compound; symmetry; case; method; remark; result; expt.
α-CO; P213; -; r²SCAN+D3(BJ); without LO-TO splitting; highest Γ-point phonon frequency 2192 cm⁻¹; highest zone-centre phonon 2139 cm⁻¹ (Raman scattering)
diamond (carbon); -; +2.4% biaxial strain in the (110) plane; CAM-B3LYP; -; calculated band gap 8.38 eV; unstrained C (diamond, Fd-3m): band gap 5.48 eV (298 K)
As₄S₇; P1̄, No. 2; -; rVV10; -; ΔHf -0.09 eV/atom; -
Hf₅Co₃; P4/mmm, No. 123; -; PBEsol; -; B0 154 GPa; -
Mg₅OTe₄; I4̄m2, No. 119; -; MACE-MPA-0 (machine-learned potential); -; ΔHf -1.09 eV/atom; -
Cs₆Ag₃AuI₂; I4mm, No. 107; -; AM05; -; CBM effective mass 0.32 m0; -
MoW₂N₆; C222, No. 21; -; PBEsol; doubtful: two programs disagree under PBEsol; directionally averaged hole effective mass (harmonic mean) 0.692 m0; -
indium monosulfide (InS); Pnnm, No. 58; -4.5% biaxial strain in the (010) plane, other dimensions held; r²SCAN; -; low-frequency dielectric constant 15.4; -
Cd2AlBiO6; R3; -; HSE06; -; CBM effective mass 0.25 m0; -
BaMg₂AsBi; P3m1, No. 156; -; HSE06; -; calculated lowest direct bandgap 1.116 eV; -
PbHfO3; R3m; -2.25% biaxial strain in the (0001) plane, other dimensions held; GLLB-SC; -; calculated band gap 5.19 eV; unstrained PbHfO3 (perovskite, Pbam): band gap 3.4 eV (optical measurement)
CaMgGe; P4/nmm, No. 129; -; HSEsol; -; calculated band gap 0.47 eV; -
TaV₂MoO₆; R3, No. 146; at 7.5 GPa; PBEsol; doubtful: it relaxed to a cell whose proportions differ from the given one's by over 8%; largest atomic spin magnetic moment 1.466 μ_B; -
Sr₉PN₅; Cm, No. 8; -; HSE06; -; ΔHf -0.51 eV/atom; -
HfZrTi₂Nb₂N₆; Amm2, No. 38; -; r²SCAN; -; V/N 10.8 A^3/atom; -
InAlPSb; P2221; -; HSE06; -; calculated band gap 0.95 eV; -